Simulation summary

compound; symmetry; case; functional; remark; result; experimental value
cubic titanium monocarbide; -; -; GGA-PBEsol; -; atomic volume 9.9 A^3/atom; volume = 10.13 Å³/atom (diffraction)
SnSi2O6; C2; -0.8% biaxial strain in the (001) plane; rigid-ion Morse (force field); doubtful: it relaxed to a cell whose proportions differ from the given one's by over 8%; atomic volume 14.6 A^3/atom; -
SrScSn2Si2 (strontium scandium tin silicide); Amm2; under biaxial strain of -1.5% in the (001) plane; GGA-PBEsol; -; "electronic density of states near the Fermi level (within about 0.2 eV) 0.455 states/eV per atom; average in-plane stress (tensile positive) -1.665 GPa"; -
ZrWC2 (zirconium tungsten carbide); P-6m2; -; GGA-PBEsol; -; "electronic density of states near the Fermi level (within about 0.2 eV) 0.643 states/eV per atom; average vF 3.106 10⁵ m/s"; -
In4GaSb3N2; Imm2; -; PET-MAD-S 1.6 (machine-learned potential); -; bulk modulus B 66 GPa; -
10H-carborundum; P3m1; ε_[0001] = -2%, uniaxial; GGA-PBEsol; -; atomic volume 10.2 A^3/atom; unstrained SiC (P3m1): volume = 10.34 Å³/atom (diffraction)
BaSrHf2O6; P4/mmm; -1.5% biaxial strain in the (001) plane; PET-OMAD-S (machine-learned potential); -; atomic volume 13.7 A^3/atom; -
Si2CGe; P3m1; -3.6% uniaxial strain along [0001], other dimensions held; GGA-PBEsol; without LO-TO splitting; highest-frequency Γ mode without LO–TO splitting 759 cm^-1; -
ZnPtP2 (zinc platinum phosphide); R3m; -; PET-OMat-S (machine-learned potential); -; ΔHf -0.16 eV per atom; -
η2-CuAl; C2/m; under biaxial strain of -2.4% in the (100) plane; AM05; -; electronic density of states near the Fermi level (within about 0.2 eV) 0.210 states/eV per atom; -
W3TlO9; P6mm; -1.2% biaxial strain in the (10-10) plane; GGA-PBE; -; calculated energy band gap 0.00 eV; -
Si5C3Ge2; I-4m2; under biaxial strain of +1.5% in the (001) plane; r2SCAN meta-GGA; -; atomic volume 14.2 A^3/atom; -
t-hafnium dioxide; -; -; r2SCAN meta-GGA; -; atomic volume 10.9 A^3/atom; HfO2 (P21/c): volume = 11.53 Å³/atom (diffraction)
KNaMg2As2 (potassium sodium magnesium arsenide); P4mm; under biaxial strain of -1.5% in the (100) plane; GGA-PBE; doubtful; hole effective mass mh* harmonically averaged over directions 0.299 mₑ; -
germanium(IV) selenide (GeSe2); P-3m1; -; MS2; -; "electronic density of states near the Fermi level (within about 0.2 eV) 0.181 states/eV per atom; average vF 2.994 10⁵ m/s"; -
LiNi6Ge4 (lithium nickel germanide); R-3m; -; GGA-PBE; -; largest local magnetic moment (spin contribution) 0.000 μ_B; -